DFT results

## RbK2P [Fm-3m], (110) surface, 11.2 Å film
DFT-LDA results
electron affinity (EA): 2.46 eV

## ordered Cd₀.₈Zn₀.₂S₀.₈Se₀.₂ [#44], (010)-oriented surface, 8.1 Å thick layer
r2SCAN+D3(BJ) results
electron affinity (EA): 4.08 eV

## ε-InSe [P-6m2], sheet, 1 layer
rev-vdW-DF2 results
electron affinity (EA): 4.69 eV
measured: InSe (layered, R3m): electron affinity 4.45 eV (few layers)

## ordered In₀.₆Ga₀.₄P₀.₆Sb₀.₄ [#8], (010)-oriented surface, 4.2 Å thick layer
HSE results
electron affinity (EA): 3.36 eV

## YAgS₂ [#12], (100)-oriented surface, 13.0 Å thick layer
GGA-PBEsol results
electron affinity (EA): 3.17 eV

## Ba₂YO₃F [#129], (100)-oriented surface, 6.5 Å thick layer
HSE12s results
electron affinity (EA): 1.07 eV

## Bi₂Se₂Te, atomically thin sheet
r2SCAN-L results
remark: doubtful
electron affinity (EA): 4.46 eV

## NaH2I [P21/m], sheet, 3 layers
r2SCAN+D3(BJ) results
remark: doubtful: the cell may not be fully relaxed
electron affinity (EA): 0.88 eV

## ordered Hg₀.₂Zn₀.₈S₀.₂Te₀.₈ [#160], (112̄0)-oriented surface, 4.3 Å thick layer
HSE results
electron affinity (EA): 3.00 eV

## CuInS2 [R3m], (11-20) surface, 9.7 Å film
DFT-LDA results
electron affinity (EA): 4.83 eV
measured: CuInS2 (chalcopyrite, I-42d): electron affinity 4.04 eV

## TeAsCl, atomically thin sheet
DFT-LDA results
remark: doubtful
electron affinity (EA): 5.39 eV

## ordered HgS₀.₆Se₀.₄ [#5], (100)-oriented surface, 18.9 Å thick layer
GGA-PBEsol results
electron affinity (EA): 5.33 eV

## ordered HfPtS₁.₅Se₂.₅, arsenic atom occupying a sulfur lattice site (As_{S}) (site 1 of 3) in a sheet, 1-in-9 replacement
HSE results
electron affinity (EA): 4.98 eV

## vacancy-ordered double perovskite rubidium hexabromopalladate [#225], (110)-oriented surface, 7.3 Å thick layer
r2SCAN+D3(BJ)-ATM results
electron affinity (EA): 5.66 eV

## Ba2YOsO6 [Fm-3m], (110) surface, 11.8 Å film
HSE results
remark: not the ground state; doubtful
electron affinity (EA): 3.44 eV

## hafnium disulfide (HfS₂), tellurium atom occupying a sulfur lattice site (Te_{S}) in a sheet, 1-in-24 replacement
GGA-PBEsol results
electron affinity (EA): 5.19 eV

## RbAg3Te2 [C2/m], (110) surface, 8.7 Å film
HSE results
electron affinity (EA): 2.66 eV

## SrO₄Cl₂ [#68], atomically thin sheet, layer number N = 1
HSEsol results
electron affinity (EA): 0.99 eV

## ZrNbO4 [I41md], (110) surface, 4.8 Å film
HSE results
remark: doubtful
electron affinity (EA): 3.27 eV

## ordered Mg₀.₂Zn₀.₈Se₀.₈Te₀.₂ [#8], (010)-oriented surface, 8.2 Å thick layer
GGA-PBEsol results
electron affinity (EA): 3.66 eV

## ordered In₀.₂Al₀.₈As₀.₆Sb₀.₄ [#5], (100)-oriented surface, 18.8 Å thick layer
MVS results
electron affinity (EA): 4.43 eV

## CaHgI₂ [#166], (112̄0)-oriented surface, 19.7 Å thick layer
r²SCAN results
electron affinity (EA): 2.34 eV

## ordered In₀.₇₅Ga₀.₂₅Se [#8], atomically thin sheet, 2-layer slab
TASK results
remark: doubtful
electron affinity (EA): 3.61 eV

## BaCaZnBi₂ [#36], (100)-oriented surface, 4.8 Å thick layer
r²SCAN results
electron affinity (EA): 2.24 eV